First-principles data

Formula & Space group & System & Functional & Remark & Static dielectric constant & observed \\
\hline
ordered BaS$_{0.75}$Se$_{0.25}$ & Pm$\bar{3}$m, #221 & - & DFT-PBEsol & - & 15.2 & - \\
Ra$_2$YSbO$_6$ & Immm, #71 & on the lattice of Ra2YBiO6 & DFT-PBEsol & - & 26.9 & - \\
double perovskite strontium aluminum niobate & - & +1% biaxial strain in the (110) plane & DFT-r2SCAN & - & 28.0 & unstrained Sr2AlNbO6 (Fm-3m): static permittivity = 19 (ceramic, at 8.3 GHz, sintered in oxygen) \\
rock-salt SrO & Fm-3m & -2.4% uniaxial strain along [111] & r2SCAN+D4 & - & 16.3 & unstrained SrO (Fm-3m): static permittivity = 13.3 (273 K, dielectric measurement at 2 MHz) \\
FrScSe2 & R-3m & - & DFT-PBEsol & - & 16.7 & - \\
Mg$_3$InGaO$_6$ & R3m, #160 & - & DFT-PBEsol & - & 9.1 & - \\
zinc-blende ZnSe & F-43m & +3% uniaxial strain along [001] & DFT-PBEsol & doubtful & 10.5 & unstrained ZnSe (F-43m): static permittivity = 9.2 (300 K) \\
Cs$_2$B$_2$ZrO$_6$ & R$\bar{3}$m, #166 & - & DFT-PBEsol & doubtful: it relaxed to a cell whose proportions differ from the given one's by over 8% & 9.1 & - \\
Li$_2$MgGeSe$_4$ & I$\bar{4}$, #82 & - & DFT-PBEsol & - & 7.9 & - \\
ordered Sn$_{0.25}$Ge$_{0.75}$S$_2$ & C2, #5 & - & DFT-r2SCAN & - & 8.2 & - \\
rock-salt magnesium selenide & - & -1.5% uniaxial strain along [111] & DFT-PBEsol & - & 16.8 & - \\
Cd$_2$Zn$_3$S$_2$Se$_3$ & Imm2, #44 & - & DFT-r2SCAN & - & 9.6 & - \\
SbInS3 & R3c & - & DFT-r2SCAN & - & 21.7 & - \\
MgPbF$_6$ & Fm$\bar{3}$m, #225 & - & DFT-r2SCAN & - & 5.4 & - \\
rutile germanium(IV) oxide & - & +5.4% shear strain between [001] and [100] & DFT-r2SCAN & - & 13.2 & unstrained GeO2 (P42/mnm): static permittivity = 14.5 (single crystal, in the basal plane, infrared reflectance) \\
BaSrMo$_2$O$_8$ & Pm, #6 & - & DFT-PBEsol & - & 12.6 & BaSrMo2O8 (alloy, I41/a): static permittivity = 10.58 (95% dense, 295 K, dielectric measurement at 5 MHz) \\
YGaF$_6$ & Fm$\bar{3}$m, #225 & - & r2SCAN+D3(BJ)-ATM & - & 5.6 & - \\
wolframite-type MgWO4 & P2/c & +1.6% biaxial strain in the (001) plane, other dimensions held & DFT-PBEsol & - & 14.7 & unstrained MgWO4 (P2/c): static permittivity = 18 (298 K, eps11 component, 5-500 kHz) \\
LaLu$_3$N$_2$Se$_2$F$_2$ & Cm, #8 & -0.5% biaxial strain in the (010) plane & DFT-r2SCAN & - & 14.6 & - \\
ZnGa$_2$GeN$_4$ & Pm, #6 & on the lattice of ZnAl2GeN4 & DFT-PBEsol & doubtful & 10.2 & - \\
Be2CuAlTe4 & I-42m & - & DFT-PBEsol & - & 10.1 & - \\
NaCaYF6 & P3 & - & DFT-r2SCAN & - & 8.3 & - \\
ordered Al$_{0.25}$In$_{0.75}$P & P$\bar{4}$3m, #215 & - & DFT-PBEsol & doubtful & 13.0 & - \\
CdZn2SSe2 & Cm & +1% uniaxial strain along [100] & DFT-r2SCAN & - & 9.6 & - \\